First-principles data

Calculations on Cs2SnBrI5 [I4mm] (+2.4% biaxial strain in the (001) plane) with PBEsol yield a lattice constant a of 8.319 Å, a c of 11.13 Å, a mass density of 4.739 g/cm3, a mean nearest-neighbor separation of 3.078 Å, a shortest Br–neighbor distance in the first coordination shell of 2.630 Å and a longest center-to-vertex distance in the Br coordination polyhedron of 2.630 Å.

With PBE, we obtain for t-tellurium a lattice constant a of 4.515 Å, a c of 5.955 Å, a mass density of 6.046 g/cm3, a mean nearest-neighbor separation of 2.891 Å, a shortest Te–neighbor distance in the first coordination shell of 2.891 Å and a longest center-to-vertex distance in the Te coordination polyhedron of 2.891 Å. As measured, it has a = 4.457, c = 5.927 Å (hexagonal) and a density of 6.25 g/cm³ (metallic, 293 K).

Calculations on tetragonal Re<sub>3</sub>Ir intermetallic [No. 139] with r²SCAN yield a lattice constant a of 3.875 Å, a c of 7.752 Å, a mass density of 21.42 g/cm3, a mean nearest-neighbor separation of 2.740 Å, a shortest Ir–neighbor distance in the first coordination shell of 2.740 Å and a longest center-to-vertex distance in the Ir coordination polyhedron of 2.740 Å.

Calculations on tetragonal SrFeCO<sub>2</sub> [No. 123] (under uniaxial strain of +0.75% in the [001] direction) with PBE yield a lattice constant a of 4.042 Å, a c of 3.675 Å, a mass density of 5.185 g/cm3, a mean nearest-neighbor separation of 2.090 Å, a shortest Sr–neighbor distance in the first coordination shell of 2.731 Å and a longest center-to-vertex distance in the Sr coordination polyhedron of 2.858 Å.

With r²SCAN, we obtain for cadmoselite (cadmium selenide) a lattice constant a of 4.343 Å, a c of 7.083 Å, a mass density of 5.492 g/cm3 and a mean nearest-neighbor separation of 2.657 Å. Measurements on it find a = 6.05 Å and a density of 5.75 g/cm³ (300 K).

With PBEsol, we obtain for monoclinic SrC<sub>2</sub>N<sub>2</sub>S<sub>2</sub> [No. 15] (under uniaxial strain of -1.6% in the [010] direction) a lattice constant a of 10.02 Å, a lattice constant b of 6.414 Å, a c of 8.043 Å, a mass density of 2.619 g/cm3, a mean nearest-neighbor separation of 1.520 Å and a shortest C–neighbor distance in the first coordination shell of 1.188 Å. In the lab, SrC2N2S2 (C2/c) shows a = 9.855, b = 6.629, c = 8.196 Å (diffraction, on the paper's own axes).

Calculations on rhombohedral GaAlAsSb [No. 160] with PBE yield a lattice constant a of 4.245 Å, a c of 20.76 Å, a mass density of 4.511 g/cm3 and a mean nearest-neighbor separation of 2.545 Å.

Calculations on ZrTiSi2 [Pmc21] (-2% uniaxial strain along [100]) with LDA yield a lattice constant a of 3.604 Å, a lattice constant b of 5.126 Å, a c of 6.761 Å, a mass density of 5.191 g/cm3, a mean nearest-neighbor separation of 2.501 Å and a shortest Zr–neighbor distance in the first coordination shell of 2.612 Å.

With r²SCAN, we obtain for tetragonal ZrMn<sub>4</sub>Al<sub>8</sub> intermetallic [No. 139] (4 GPa) a lattice constant a of 8.569 Å, a c of 4.802 Å, a mass density of 4.962 g/cm3, a mean nearest-neighbor separation of 2.519 Å, a shortest Zr–neighbor distance in the first coordination shell of 2.928 Å and a longest center-to-vertex distance in the Zr coordination polyhedron of 3.259 Å.

Calculations on cubic molybdenum (Mo) [No. 229] with PBE yield a lattice constant a of 3.163 Å, a mass density of 10.07 g/cm3 and a mean nearest-neighbor separation of 2.739 Å. Measurements on it find a = 3.147 Å (powder, 298 K, X-ray diffraction) and a density of 10.2 g/cm³ (cubic).

Calculations on monoclinic Ti<sub>3</sub>SiO<sub>8</sub> [No. 12] ((001) in-plane biaxial strain of -1%) with PBEsol yield a lattice constant a of 8.847 Å, a lattice constant b of 5.724 Å, a c of 4.559 Å, a mass density of 4.311 g/cm3, a mean nearest-neighbor separation of 1.845 Å and a shortest O–neighbor distance in the first coordination shell of 1.780 Å.

Calculations on orthorhombic gold lead tin phosphide (Au<sub>4</sub>PbSnP<sub>4</sub>) [No. 38] ((001) in-plane biaxial strain of -1.5%) with PBE yield a lattice constant a of 11.15 Å, a lattice constant b of 3.234 Å, a c of 11.60 Å, a mass density of 9.827 g/cm3, a mean nearest-neighbor separation of 2.400 Å and a shortest Pb–neighbor distance in the first coordination shell of 2.928 Å.